Computed values

Na2PbSiSe4 (I-42m) | WC | mean atomic volume 26.9 Å³/atom
C10H14MgN4O8 (P-1), -0.75% biaxial strain in the (001) plane | SevenNet-l3i5+D3(BJ) (machine-learned potential) | mean atomic volume 9.0 Å³/atom; vs measured: unstrained C10H14MgN4O8 (P-1): volume = 9.69 Å³/atom (293 K, diffraction)
strontium lead silicide SrPbSi (Pnma) | DFT-r2SCAN | mean atomic volume 28.9 Å³/atom
W (tungsten), -1.5% uniaxial strain along [110] | GFN1-xTB (tight binding) | mean atomic volume 17.0 Å³/atom; vs measured: unstrained W (Im-3m): volume = 15.85 Å³/atom (diffraction)
Zr2WTi2C5 (R3m) | DFT-PBEsol | mean atomic volume 11.1 Å³/atom
hafnium tantalum tungsten carbide HfTaW2C4 (C2/m), -0.8% biaxial strain in the (001) plane | DFT-r2SCAN | mean atomic volume 10.9 Å³/atom
IF5 (iodine pentafluoride) (Cmc21), +2% biaxial strain in the (001) plane | PET-OMat-S+D3(BJ) (machine-learned potential) | mean atomic volume 17.5 Å³/atom; vs measured: unstrained IF5 (C2/c): volume = 15.91 Å³/atom (diffraction)
WSe2 (R-3m) | rev-vdW-DF2 | mean atomic volume 20.3 Å³/atom; vs measured: WSe2 (P63/mmc): volume = 20.26 Å³/atom (diffraction)